DFT results

Crystal & Symmetry & System & Theory & Result & measured \\
\hline
AgGa$_5$S$_8$ & P$\bar{4}$ & - & DFT-HSE06 & calculated band gap 2.12 eV & - \\
BPd$_5$ & P2$_1$/c & - & DFT-r2SCAN & width of the hyperbolic range of photon energy 0.00 eV; chroma C* 5; lightness L* 81; redness a* 0.00; yellowness b* 5; least plasma energy over polarisations 4.67 eV & - \\
Cu$_2$Zn & P$\bar{3}$m1 & - & rev-vdW-DF2 & volume 12.5 Å³/atom & - \\
InSe & I4/mmm & - & r2SCAN+rVV10 & density 6.54 g/cm³; energy above competing phases 39 meV/atom; cohesive energy 3.29 eV/atom; states at Fermi level 0.05 per eV per atom & InSe (phase not stated): density 5.55 g/cm³ \\
CrVO4-type titanium(III) orthophosphate & - & - & r2SCAN+U & bulk modulus 106 GPa & bulk modulus 72 GPa (single crystal, room-temperature X-ray diffraction under pressure) \\
Cd$_6$Pd & Cmcm & temperature: 300 & self-consistent phonons (a learned potential corrected by r2SCAN, on DFT's structure as the potential relaxed it when warm) & lowest static frequency in the superlattice at 300 K by SCPH in a potential corrected to r2SCAN 10 cm⁻¹; static frequency of the softest mode that doubles the cell at 300 K by SCPH in a potential corrected to r2SCAN 10 cm⁻¹; static frequency of the lowest optical mode at Γ at 300 K by SCPH in a potential corrected to r2SCAN 28 cm⁻¹; anharmonicity σ, with zero-point motion, at 300 K by SCPH in a potential corrected to r2SCAN 0.35; volume at 300 K by SCPH in a potential corrected to r2SCAN 20.95 Å³ per atom; vibrational free energy at 300 K by SCPH in a potential corrected to r2SCAN -72.7 meV per atom & - \\
S$_4$TaW & P$\bar{6}$m2 & - & rev-vdW-DF2 & density 7.37 g/cm³; energy above competing phases 16 meV/atom; states at Fermi level 0.40 per eV per atom & - \\
rock-salt calcium monosulfide & - & - & HSE06+D3 & formation energy -2.49 eV/atom & formation enthalpy -476 kJ/mol, or -2.47 eV/atom (298 K) \\